DFT results

When the (010) facet of monoclinic As1 Fe1 S1 [P21/c] (14.0-Å-thick slab) is calculated with DFT-HSE06 (remark: doubtful: the step to a band edge, which was taken from another method's bands, may not hold here), the theoretical lowest direct band-gap energy E_dir is 1.061 eV. In experiments on bulk As1 Fe1 S1 (P21/c), the band gap is 0.78 eV.
When a carbon dopant on a nitrogen site (site 1 of 2) in beta-Ge3N4 (sublattice concentration 1/16) is calculated with HSE06@PBE, the theoretical energy gap between occupied and unoccupied states is 2.055 eV, the net spin magnetic moment per cell is 1 μB and the max. atomic spin moment m_s is 0.247 μB.
When the (0001) facet of corundum-type Rh2O3 (9.3-Å-thick slab) is calculated with DFT (LDA), the CBM depth below vacuum is 4.75 eV.
When the (11-20) facet of lithium niobate-type ZnGeO3 (5.1-Å-thick slab) is calculated with PBE+D3, the CBM depth below vacuum is 5.41 eV.
When the (11-20) surface of TaNbN2 [P-6m2] (4.4 Å film) is calculated with DFT-PBEsol, the workfunction is 4.16 eV.
We ran PBE0+D4 on a neutral N interstitial in willemite-II Si3N4 [I-43d] (56-atom cell) (remark: doubtful) and found that its theoretical largest energy gap near the Fermi level is 3.065 eV. When undoped Si3N4 (amorphous) is measured, the band gap is 5.0 eV (298 K).
We ran DFT-r2SCAN on the (100) facet of orthorhombic Ge1 Si3 Sn2 [Imm2] (6.1 Å thick hydrogen-passivated film) and found that its theoretical bandgap is 1.04 eV.
We ran HSE06@PBE on the (10-11) facet of corundum-type In2O3 (4.6-Å-thick slab) and found that its CBM depth below vacuum is 4.78 eV. Experimentally, In2O3 (Ia-3) has an electron affinity of 4.3 eV.
We ran DFT-PBEsol on the (11-20) facet of rhombohedral As2 Cd1 Si1 [R3m] (6.1-Å-thick slab) and found that its workfunction is 5.10 eV.
We ran r²SCAN+D3(BJ)-ATM on the (010) surface of ScCu3In2O6 [C2/m] (4.9 Å film) and found that its IP is 4.54 eV.
We ran DFT (LDA) on rhombohedral Mg3 O4 Zn1 [R-3m] and found that its unit-cell parameter a is 2.958 Å and its lattice parameter c is 28.88 Å.
We ran DFT-PBEsol on a neutral Ga-on-Te antisite (next to 3 Ga) in a sheet of GaAlTe2 (under -0.8% of biaxial strain in its plane, 36-atom cell) and found that its max. atomic spin moment m_s is 0.105 μB.
When RuCuAl4 [I422] is calculated with PET-OMat-S (machine-learned potential) (remark: doubtful: the cell is unstable against strain in DFT), the bulk elastic modulus is 76 GPa.
When the (110) facet of tetragonal Co1 Ni1 Si4 [I41/amd] (5.7-Å-thick slab) is calculated with DFT (LDA) (remark: doubtful: it includes the strain energy of another functional's geometry), the surface formation energy is 2.00 J/m^2.
We ran DFT (LDA) on the (11-20) facet of trigonal Ge1 Se1 Sn2 Te2 [P3m1] (8.5-Å-thick slab) and found that its IP is 4.85 eV.
When the (110) facet of δ′-Ti2N (7.3-Å-thick slab) is calculated with vdW-DF-cx, the workfunction is 3.45 eV.
When the (11-20) surface of B2NP [R3m] (5.8 Å film) is calculated with DFT-PBEsol, the theoretical bandgap is 1.13 eV.
We ran DFT-PBE on hexagonal Al5 W1 [P6322] and found that its unit-cell parameter a is 4.910 Å and its lattice parameter c is 8.887 Å.
We ran SevenNet-l3i5 (machine-learned potential) on tetragonal Nb1 S8 Ta1 [P422] and found that its Θ_D (elastic) is 312.0 K.
When anhydrite (CaSO4) [Cmcm] is calculated with SevenNet-l3i5 (machine-learned potential), the E_f is -2.20 eV per atom. As measured, it has a formation enthalpy of -1434.1 kJ/mol (orthorhombic, 298 K).
When NaCrF4 [P2/m] is calculated with DFT-PBEsol, the cell volume per atom is 12.8 Å^3/atom. When NaCrF4 (P21/c) is measured, the volume is 12.66 Å³/atom (diffraction).
We ran CHGNet 0.3.0 (machine-learned potential) on the (11-20) facet of hexagonal Al2 C1 O1 [P-6m2] (6.9-Å-thick slab) and found that its surface formation energy is 0.83 J/m^2.
We ran DFT-PBEsol on the (11-20) surface of Ga2AlN3 [P3m1] (6.3 Å film) and found that its theoretical bandgap is 1.90 eV. As measured, Ga2AlN3 (alloy, P63mc) has a band gap of 4.09 eV (film, photoluminescence peak).
When a neutral vacancy on the copper sublattice in rhombohedral Co1 Cu1 [R-3m] (supercell size: 32 atoms, chemical potential limit: Co-rich) is calculated with MACE-MPA-0 (machine-learned potential), the E_form is 1.46 eV.